Calculated properties

| formula | symmetry | case | experiment | theory | remark | result |
|---|---|---|---|---|---|---|
| ordered Mg<sub>0.5</sub>Zn<sub>0.5</sub>O | P3m1, trigonal | - | Mg0.5Zn0.5O (alloy, P63mc): band gap 4.5 eV (film) | SCAN | - | calculated E<sub>g</sub> 2.15 eV |
| ordered Ba<sub>0.5</sub>Ca<sub>0.5</sub>TiO<sub>3</sub> | P4/mmm, tetragonal | - | - | PBE | - | calculated E<sub>g</sub> 1.88 eV |
| SnGe<sub>2</sub>C<sub>3</sub> | Imm2, orthorhombic | - | - | PET-MAD-S 1.6 (machine-learned potential) | - | mean atomic volume 13.2 Å3/atom |
| ordered Sc<sub>0.5</sub>Al<sub>0.5</sub>N | Pna2<sub>1</sub>, orthorhombic | - | - | rev-vdW-DF2 | - | calculated E<sub>g</sub> 3.01 eV |
| TaSnTe<sub>4</sub> | P2/m, monoclinic | - | - | rVV10 | - | mean density of states in a window of roughly ±0.2 eV centred on E<sub>F</sub> 0.482 states/eV per atom |
| Ag4PdNiSn2 | Pm | - | - | MACE-MPA-0 (machine-learned potential) | - | heat of formation -0.06 eV/atom |
| ordered Ta<sub>0.75</sub>Nb<sub>0.25</sub> | Fm-3m, cubic | - | - | PBE | - | lowest Γ-point phonon frequency excluding acoustic modes (imaginary reported as negative) 120.3 cm⁻¹ |
| Pb<sub>2</sub>GeS<sub>2</sub>Se | P3m1, trigonal | - | - | PET-OMAD-S (machine-learned potential) | - | bulk modulus B 51 GPa |
| Zn3Ag5 | Pm | - | - | PBE | - | calculated E<sub>g</sub> 0.00 eV |
| AsPS4 | I-4 | - | - | PET-OMAD-S (machine-learned potential) | without LO-TO splitting | highest phonon wavenumber at q = 0 (without LO–TO splitting) 506 cm⁻¹ |
| ordered Mg<sub>0.25</sub>Cd<sub>0.25</sub>Zn<sub>0.5</sub>O | Amm2, orthorhombic | ε_[010] = -0.75%, uniaxial | - | r²SCAN+D3(BJ) | - | calculated minimum vertical band gap 1.172 eV |
| ordered W<sub>0.25</sub>Mo<sub>0.75</sub>S<sub>2</sub> | P-6m2, hexagonal | -2.4% (0001) biaxial strain | - | LDA | - | half-trace of the in-plane stress tensor (compression negative) -8.012 GPa |
| TiSiO<sub>4</sub> (titanium orthosilicate) | Cmmm, orthorhombic | at 5 gigapascals | - | rigid-ion Morse (force field) | - | bulk modulus B 291 GPa |
| Al2PAs | Cm | -0.8% biaxial strain in the (001) plane | - | PBE | - | mean atomic volume 21.9 Å3/atom |
| Ge5STe4 | Cm | +2.4% biaxial strain in the (001) plane | - | PBEsol | - | mean atomic volume 25.4 Å3/atom |
| CrCo<sub>3</sub> | R-3m, rhombohedral | - | - | PBE | - | mean atomic volume 10.9 Å3/atom |